Simulation summary

We ran PBE0@PBE on WMoS4 (space group P-6m2) (-1.2% uniaxial strain along [11-20]) and found that its theoretical band gap is 1.9 eV. Experimentally, unstrained WMoS4 (alloy, P63/mmc) has a band gap of 1.4 eV (photoluminescence at ambient conditions).
We ran DFT-r2SCAN on monoclinic Cl8HfSn (space group P2) (remark: doubtful: it includes the strain energy of another functional's geometry) and found that its energy of formation is -1.6 eV per atom.
We ran DFT-PBE on an atomically thin sheet of ordered PtSe0.25S1.75 (both in-plane lattice constants changed by +0.5%) and found that its theoretical smallest direct gap is 1.761 eV.
We ran PET-OMAD-S (machine-learned potential) on rhombohedral GeMgN2 (space group R3m) (under biaxial strain of +1% in the (0001) plane) (remark: without LO-TO splitting) and found that its top optical phonon is 804 cm⁻¹.
We ran PW91 on orthorhombic AlMo3Nb3Pt (space group Pmm2) and found that its density of states within about 0.2 eV of the Fermi level is 1.125 states/eV per atom.
When tetragonal ordered Si2.5Ge0.5C2 (space group I-4m2) (+1% uniaxial strain parallel to [001]) is calculated with DFT-r2SCAN, the volume is 12 Å³ per atom.
We ran DFT-PBE on cubic PbTiO3 (space group Pm-3m) (started as Pm-3m) and found that its theoretical band gap is 1.7 eV.
When GeSi7 (space group Pmm2) is calculated with DFT-r2SCAN (remark: doubtful), the mean electron mass is 0.35 electron masses.
When CsCl-type InRh is calculated with DFT-PBE, the bulk modulus is 150 GPa.
We ran vdW-DF-cx on an atomically thin sheet of CdSe2Sn (remark: doubtful) and found that its ionization potential is 5.6 eV.
When rhombohedral AlBi2FeO6 (space group R-3) ((0001) in-plane biaxial strain of +2%, no out-of-plane cell relaxation) is calculated with DFT-r2SCAN, the net moment is 0.5 μB per atom.
When orthorhombic Cl2OSr2 (space group Cmmm) is calculated with HSE06@PBE, the theoretical band gap is 5.1 eV.
We ran DFT-PBE on orthorhombic AsBInSb (space group Pmm2) (remark: without LO-TO splitting) and found that its top optical phonon is 599 cm⁻¹.
We ran DFT-PBEsol on monoclinic Hf2O8TiZr (space group Cm) (-1.5% uniaxial strain parallel to [001]) (remark: doubtful) and found that its hole mass (harmonic mean over directions) is 3.362 m_e.
We ran DFT-r2SCAN on ZnTe2O5 (space group Pbcn) (remark: without LO-TO splitting) and found that its top optical phonon is 797 cm⁻¹.
We ran r2SCAN+rVV10 on MnP-type NiSi (shear strain of +3% between the [010] and [100] directions) and found that its theoretical band gap is 0.0 eV. When unstrained NiSi (Pnma) is measured, the band gap is 0 eV (a metal, no gap).
When K2SbNbO6 (space group Fm-3m) is calculated with DFT-PBE (remark: doubtful), the hole mass (harmonic mean over directions) is 1.401 m_e.
We ran rSCAN on Cd5Ga3 (space group R-3m) and found that its theoretical band gap is 0.0 eV.
We ran PBE+U on Gd3Al5SnO14 (space group P321) and found that its largest spin moment on one atom is 6.840 μB.
When rhombohedral GeZn5 (space group R32) ((0001) in-plane biaxial strain of +2.25%, no out-of-plane cell relaxation) is calculated with PET-OMat-S (machine-learned potential) (remark: doubtful: it relaxed to a cell whose proportions differ from the given one's by over 8%), the energy relative to the unstrained cell is 7.502 meV/atom and the mean in-plane stress, positive in tension is 3.004 GPa.
We ran DFT-r2SCAN on tetragonal Ba2FeNbO6 (space group P4/mmm) and found that its density of states within about 0.2 eV of the Fermi level is 0.135 states/eV per atom, its spin polarisation near the Fermi level is -49.23 % and its largest spin moment on one atom is 3.935 μB.
We ran SevenNet-0 (machine-learned potential) on trigonal AlAs3Ni4 (space group P-3m1) (P-3m1 atomic arrangement with 25% mixed pairs) and found that its energy of formation is -0.4 eV per atom.
We ran SevenNet-0 (machine-learned potential) on orthorhombic Al3La2O9Y (space group Cmmm) (under biaxial strain of +2.4% in the (001) plane) and found that its volume is 11 Å³ per atom.
We ran DFT-r2SCAN on an atomically thin sheet of ordered Sb2S1.5Se1.5 (both in-plane lattice constants changed by +1%) (remark: doubtful) and found that its ionization potential is 5.8 eV.
When monoclinic ordered Ge0.25Si0.75 (space group P2/m) (under biaxial strain of +0.8% in the (001) plane) is calculated with PET-MAD-S 1.6 (machine-learned potential), the lowest optical phonon at the zone centre (negative if imaginary) is 88.08 cm⁻¹.
We ran PET-OMAD-S (machine-learned potential) on an atomically thin sheet of MoS2Se2W (remark: without LO-TO splitting) and found that its top optical phonon is 429 cm⁻¹.
When rhombohedral ordered Sc0.5In0.5N (space group R-3m) is calculated with DFT-PBE, the theoretical band gap is 1.9 eV.
When monoclinic ordered Ge0.125Si0.875C (space group Cm) (keeping the SnSi7C8 lattice) is calculated with TPSS, the hole mass (harmonic mean over directions) is 0.656 m_e.
When Rb2Cu2Cl3Br3 (space group Cm) (+1% uniaxial strain along [100]) is calculated with DFT-PBEsol, the density of states within about 0.2 eV of the Fermi level is 0.667 states/eV per atom.
We ran PET-OMat-S (machine-learned potential) on trigonal CaMn2Se3 (space group P-3m1) (remark: not the ground state; without LO-TO splitting) and found that its top optical phonon is 238 cm⁻¹.
We ran DFT-PBE on InSn5 (space group F222) (-2% biaxial strain in the (001) plane) and found that its longest distance from In to its first shell of neighbours is 3.163 Å and its strain normal to the (001) plane is 1.841 %.
We ran DFT-PBEsol on Fe2CoPdB2 (space group Pma2) (on the lattice of Fe2CoNiB2) and found that its theoretical band gap is 0.0 eV.